Calculated properties

| crystal | space group | system | experiment | functional | remark | result |
|---|---|---|---|---|---|---|
| wolframite-type TaGaO4 | P2/c, no. 13 | - | - | DFT (PBEsol) | - | electron effective mass 0.90 m_0 |
| CO2 | R-3c, no. 167 | - | CO2 (Pa-3): volume 14.82 Å³/atom (150 K, diffraction) | rVV10 | - | volume 14 A^3/atom |
| PtSn2TaS8 | P2/m, no. 10 | (001) biaxial strain, ε∥ = +1%, ε⊥ = 0 | - | rev-vdW-DF2 | - | energy relative to the unstrained structure 2.026 meV atom⁻¹; average in-plane stress (tensile positive) 1.579 GPa |
| SnCaSrGeSe4 | P-1, no. 2 | - | - | hybrid DFT (HSE06) | - | volume 28 A^3/atom |
| AgLiIn2Te4 | Aem2 | - | - | DFT-LDA | doubtful: it includes the strain energy of another functional's geometry | energy relative to the I-4 ordering 31.97 meV atom⁻¹ |
| PtHf3S4Te4 | R3m, no. 160 | - | - | MACE-MPA-0 (machine-learned potential) | - | Hill shear modulus 13.85 GPa; Hill Young's modulus EH 36.26 GPa; elastic stiffness coefficient c11 48.43 GPa; elastic stiffness coefficient c12 20.68 GPa; elastic stiffness coefficient c13 20.95 GPa; elastic stiffness coefficient c33 64.98 GPa |
| VNi2Al | P4/mmm | - | - | MS-PBEl | - | near-Fermi-level density of states (DOS, window half-width ≈ 0.2 eV) 0.901 states/eV per atom; mean Fermi velocity ⟨vF⟩ 3.219 10⁵ m/s |
| Sb3Te4 | R-3m | - | - | rev-vdW-DF2 | doubtful | near-Fermi-level density of states (DOS, window half-width ≈ 0.2 eV) 0.507 states/eV per atom |